As measured, ZrO2 (P21/c) has a volume of 11.73 Å³/atom (298 K, diffraction).
Q: What does DFT (LDA) give for monoclinic ZrO2 (P21/c)?
A: The mean atomic volume is 11.4 Å³/atom.

Q: What does DFT (LDA) give for rhombohedral AlB5N6 (R32, #155) ((0001)-plane biaxial strain: -2%) (remark: doubtful)?
A: The average electron effective mass is 1.02 m_e.

When unstrained Cu2ZnGeSe4 (tetragonal) is measured, the band gap is 1.63 eV.
Task: estimate the LAK result for stannite Cu2ZnGeSe4 (I-42m, #121) ((001)-plane biaxial strain: +1%).
Answer: calculated band gap 0.34 eV

Task: estimate the hybrid DFT (HSE06) result for rhombohedral BiScO3 (R3c, #161).
Answer: calculated direct band gap 4.261 eV

Task: estimate the DFT (PBE) result for Ca4Fe2NiC5 (C2/m).
Answer: mean atomic volume 16.0 Å³/atom

Q: What does DFT (r2SCAN) give for Cd3Mg4O7 (Imm2) (+1% uniaxial strain along [010])?
A: The mean atomic volume is 13.6 Å³/atom.

Q: What does DFT (PBE) give for tetragonal SnZr2CGe2 (I-4m2, #119)?
A: The electronic DOS in a window of about ±0.2 eV centered on the Fermi energy is 0.416 states/eV per atom.

Measurements on Au (Fm-3m) find a Poisson's ratio of 0.44 (annealed), a transverse speed of sound of 1200 m/s (293 K, hard-drawn) and a Debye temperature of 164 K (calorimetric). Measurements on Au (phase not stated) find a longitudinal speed of sound of 3.24 km/s (hard drawn, isotropic).
Task: estimate the DFT (r2SCAN) result for hcp Au (P63/mmc).
Answer: elastic constant C33 194.0 GPa, elastic constant C44 19.65 GPa, VRH Poisson's ratio 0.426, polycrystalline longitudinal sound velocity 3.136 km/s, shear sound speed (polycrystalline) 1.124 km/s and θ_D from elastic constants 146.0 K

Q: What does MACE-MPA-0+D3(BJ) (machine-learned potential) give for B2NP (P-6m2) (remark: doubtful: it relaxed to a cell whose proportions differ from the given one's by over 8%; without LO-TO splitting)?
A: The highest phonon wavenumber at q = 0 (without LO–TO splitting) is 1298 cm^-1.

Task: estimate the DFT (PBE) result for tetragonal Sr2NiTeO6 (I4/m, #87) (-0.5% uniaxial strain parallel to [001]) (remark: not the ground state).
Answer: maximum local spin moment 1.552 Bohr magnetons, strain energy per atom 0.135 meV/atom and σ_uniaxial (tensile > 0) -0.669 GPa

Task: estimate the SevenNet-l3i5 (machine-learned potential) result for Al3NPAs (P3m1).
Answer: lowest zone-center optical phonon frequency (negative if imaginary) 42.88 cm^-1

Q: What does PBE+D3(BJ) give for W2Mo2Se7Te (P3m1)?
A: The calculated band gap is 0.59 eV.